DFT results

According to PBE+U, Cr2CsF6 (Imma) has a net spin moment of 0.8 μB per atom.
At the hybrid DFT (HSE06) level, As2Cs2Sn (Ibam) shows a net spin moment of 0.0 μB per atom.
At the r2SCAN+rVV10 level, BrF2 (C2) shows a net spin moment of 0.0 μB per atom.
According to DFT (PBE), Fe3B2 (Pnma) has a net spin moment of 0.9 μB per atom.
At the DFT (r2SCAN) level, ordered Rb0.5Na0.5Cu3S2 (P-3m1) shows a net spin moment of 0.0 μB per atom.
At the DFT (PBE) level, Li2Cr3S6 (C2/m) shows a net spin moment of 0.0 μB per atom.
At the DFT (r2SCAN) level, C5Fe2U3 (I4/mmm) shows a net spin moment of 0.1 μB per atom.
According to DFT (r2SCAN), Co2Ge3Mn3Rh4 (P-3m1) has a net spin moment of 1.3 μB per atom.
According to DFT (r2SCAN), GeN3P (P2_1) has a net spin moment of 0.0 μB per atom.
According to DFT (r2SCAN), rock-salt FNa (Fm-3m) has a net spin moment of 0.0 μB per atom.
At the DFT (PBE) level, Al6TaTi (P4/mmm) shows a net spin moment of 0.0 μB per atom.
According to HSE06+D3, NaSbSeTe (Cc) has a net spin moment of 0.0 μB per atom.
According to DFT (r2SCAN), cubic Heusler CoRh2Sn has a net spin moment of 0.7 μB per atom. In experiments on CoRh2Sn (I4/mmm), the saturation moment per atom is 0.61 μB.
At the DFT (r2SCAN) level, BeRu2Zr (Fm-3m) shows a net spin moment of 0.0 μB per atom.
At the DFT (r2SCAN) level, Cu3NaS3 (P-6m2) (remark: the magnetic order is undecided) shows a net spin moment of 0.1 μB per atom.
At the DFT (r2SCAN) level, B2NaRh3 (P6/mmm) shows a net spin moment of 0.0 μB per atom.